Compound  Space group  Case  Method  Remark  Result  lab value
TiNb3CN3  No. 123  +2% biaxial strain in (001), no Poisson relaxation  DFT-r2SCAN  doubtful  energy relative to the unstrained structure 17.91 meV atom⁻¹  -
TiReGe  No. 189  under uniaxial strain of -1% in the [11-20] direction  DFT-r2SCAN  -  energy relative to the unstrained structure 1.386 meV atom⁻¹; stress along the uniaxial loading direction (positive for tension) -2.917 GPa  -
ordered Ba0.5Sr0.5Hf0.5Ti0.5O3  No. 47  under uniaxial strain of +1.5% in the [001] direction  DFT-HSE06  -  calculated E_gap 3.74 eV  -
BaSnO2  -  2D slab  MACE-MPA-0 (machine-learned potential)  -  mean 2D Young's modulus 28.46 N/m  -
PtAg  No. 221  -  PET-OMat-S (machine-learned potential)  -  E − E(P63/mmc) 214.0 meV atom⁻¹  -
Al3As2Sb  No. 156  -  vdW-DF-cx  -  directionally averaged hole effective mass (harmonic mean) 0.278 m_0  -
HfAl2  No. 227  -  DFT-PBE  -  wavenumber of the lowest-lying optical phonon at the Brillouin zone centre (negative if imaginary) 113.1 1/cm  -
ordered AlAs0.5Sb0.5  No. 115  -  DFT-PBEsol  -  formation energy per atom -0.26 eV per atom  -
Sr2ZrSnO6  No. 25  -  DFT-PBEsol  -  formation energy per atom -2.83 eV per atom  -
rock-salt LiCl  Fm-3m  +1% biaxial strain in the (001) plane  DFT (LDA)  doubtful  directionally averaged hole effective mass (harmonic mean) 1.099 m_0  -
HfSeTe  -  2D slab  DFT-PBEsol  -  mean distance to the closest neighbouring atom 2.737 angstrom; vertical distance between the top and bottom atoms 3.508 angstrom; unit-cell edge length a 3.721 angstrom; avg. NN distance at the Hf site (6 neighbors) 2.777 angstrom  -
rock-salt EuS  Fm-3m  +1.6% uniaxial strain along [111]  PET-OMat-S (machine-learned potential)  -  atomic volume 25.5 A^3/atom  unstrained EuS (Fm-3m): volume 26.58 Å³/atom (diffraction)
Ta5MoC3N3  P3m1  +1% uniaxial strain along [11-20]  PET-OMat-S (machine-learned potential)  -  energy relative to the unstrained structure 1.526 meV atom⁻¹; stress along the uniaxial loading direction (positive for tension) 4.396 GPa  -
Y3InN4  No. 65  -  PW91  doubtful: it includes the strain energy of another functional's geometry  E − E(C2/m order, 42% unlike pairs) 0.996 meV atom⁻¹  -
MoSeTe  -  2D slab  DFT-PBEsol  doubtful  IP 4.89 eV  -
RuCo7  No. 38  under uniaxial strain of +1% in the [010] direction  SevenNet-l3i5 (machine-learned potential)  -  energy relative to the unstrained structure 0.980 meV atom⁻¹; stress along the uniaxial loading direction (positive for tension) 2.743 GPa  -